| compound | space group | case | functional | remark | result | experimental value |
|---|---|---|---|---|---|---|
| hexagonal Rb3Sb | P63/mmc | - | GGA-PBEsol | - | length of lattice vector a 6.289 angstrom; cell length c 11.13 angstrom | a = 6.28 Å (Na3As type) |
| zincblende GeSi | - | - | PW91 | - | V/N 22.0 Å³/atom | - |
| BiSbSeTe2 | C2/m | isolated sheet, 2L | PBE0@PBE | - | VBM depth below vacuum 5.28 eV | - |
| BiNiP | Pca2_1 | (100) face, 12.0 Å thick | r²SCAN | doubtful: it includes the strain energy of another functional's geometry | specific surface energy 0.43 J/m² | - |
| LuNaO2 | I4_1/amd | (001) face, 10.1 Å thick | PBE0@PBE | - | VBM depth below vacuum 6.14 eV | - |
| Br3Cr | - | isolated sheet | HSEsol | - | conduction band minimum below the vacuum level 4.30 eV | - |
| AlAs2In4Sb3 | R3m | (11-20) face, 6.8 Å thick | HSEsol | - | VBM depth below vacuum 5.16 eV | - |
| MnZnCl4 | C2/m | sheet, 2 layers | vdW-DF | - | hole effective mass (harmonic mean over directions) 1.488 m0; largest local spin magnetic moment μ_spin 4.530 Bohr magnetons | - |
| BaO6SrTi2 | R3m | - | GGA-PBEsol | - | length of lattice vector a 5.578 angstrom; cell length c 13.70 angstrom | - |
| O4SnZn2 | Pbam | (010) face, 14.6 Å thick | GGA-PBE | - | calculated min. direct gap 1.205 eV | - |
| Ba2SSe3 | Pc | - | MACE-MPA-0+D3(BJ) (machine-learned potential) | - | Hill shear modulus 9.79 GPa; E_VRH 26.95 GPa; maximum zone-centre phonon frequency ω_max of the modelled cell 293.8 cm⁻¹; energy of mixing ΔE_mix (reference states: BaSe2 and BaS2, both in space group C2/c) 19.62 meV atom⁻¹; Poisson's ratio ν_H in the Hill approximation 0.376; polycrystalline longitudinal elastic wave velocity v_l 3.238 km/s | - |
| ε-FeSi | P2_13 | (001) face, 6.7 Å thick | r2SCAN+rVV10 | doubtful | calculated band-gap energy 0.00 eV | bulk FeSi (ε, B20, P213): band gap = 0.06 eV |
| Si3W2Zr3 | P6_3/mcm | point defect V_{Si}⁰, relative to the pure elements, supercell of 32 atoms | PET-OMat-S (machine-learned potential) | - | defect formation enthalpy ΔH_f 2.87 eV | - |
| FeNbO4 | Cmmm | (100) face, 6.5 Å thick | GGA-PBEsol | not the ground state | density of electronic states g(E) within roughly 0.2 eV on either side of the Fermi level 0.489 states/eV per atom; spin polarisation of the electronic states near the Fermi level -57.50 %; largest local spin magnetic moment μ_spin 3.492 Bohr magnetons | - |
| wurtzite CdTe | - | (11-20) face, 9.3 Å thick | PBEsol+D3(BJ) | - | specific surface energy 0.46 J/m² | - |
| CN5Ti6 | C2/m | - | BLYP | - | density of electronic states g(E) within roughly 0.4 eV on either side of the Fermi level 0.393 states/eV per atom | - |
| Ta2TiC3 | I4/mmm | neutral Ta vacancy, 30-atom cell | r²SCAN | - | density of electronic states g(E) within roughly 0.4 eV on either side of the Fermi level 0.226 states/eV per atom | - |
| Si2N2O | - | (010) film, about 8 Å thick | r2SCAN+D3(BJ) | - | calculated min. direct gap 3.672 eV | - |
| CdHgSe2 | P-4m2 | - | PET-OMat-S (machine-learned potential) | - | V/N 30.4 Å³/atom | - |
| V2NbTa2C5 | Immm | (010) surface, 6.6 Å film | PET-OMat-S (machine-learned potential) | - | specific surface energy 1.18 J/m² | - |
| rh-In2O3 | - | - | HSE06@PBE | - | calculated band-gap energy 2.41 eV | optical gap = 3.7 eV (corundum (α)) |
| NaNO2 | Imm2 | (100) surface, 7.1 Å film | LAK | - | calculated band-gap energy 2.90 eV | bulk NaNO2 (Imm2): optical gap = 3.22 eV (77 K, optical absorption onset) |
| BiI2S2Sb | Pmc2_1 | isolated sheet, 2L | PBEsol+D3(BJ) | - | VBM depth below vacuum 6.06 eV | - |
| NbWS4 | P-6m2 | neutral Nb-on-W antisite, 24-atom cell | vdW-DF-cx | doubtful | density of electronic states g(E) within roughly 0.4 eV on either side of the Fermi level 0.478 states/eV per atom | - |
| PbGeSSe | Pmn21 | (100) surface, 10.2 Å film | PET-OMAD-S (machine-learned potential) | - | specific surface energy 0.45 J/m² | - |
| LaAu | Pm-3m | (110) surface, 10.5 Å film | GGA-PBEsol | - | mean nearest-neighbour distance 3.057 angstrom; distance between the top and bottom atomic planes of the slab 8.069 angstrom; separation of the closest pair of atoms 3.043 angstrom | - |
| Al2As6Ga5P | Cm | point defect Sn_{Al} (site 2 of 2), on 1 of 6 sublattice sites | PET-OMat-S (machine-learned potential) | - | energy of substitution 1.24 eV | - |
| Ruddlesden-Popper Ba2O4Ru | - | (001) face, 13.3 Å thick | GGA-PBEsol | - | mean nearest-neighbour distance 2.201 angstrom; distance between the top and bottom atomic planes of the slab 10.75 angstrom; separation of the closest pair of atoms 1.967 angstrom | - |
| rhombohedral GeSe | R3m | (11-20) surface, 3.9 Å film | MACE-MPA-0 (machine-learned potential) | - | specific surface energy 0.12 J/m² | - |
| Fe2GeSn | P-6m2 | - | GGA-PBEsol | - | net spin moment 0.69 μB per atom | - |
| γ-CuI | F-43m | (110) surface, 10.6 Å film | r²SCAN | - | calculated band-gap energy 2.02 eV | bulk CuI (sphalerite, F-43m): band gap = 2.95 eV (298 K, direct) |
| Cr2MoSi6 | C222 | - | PET-OMAD-S (machine-learned potential) | - | V/N 12.2 Å³/atom | - |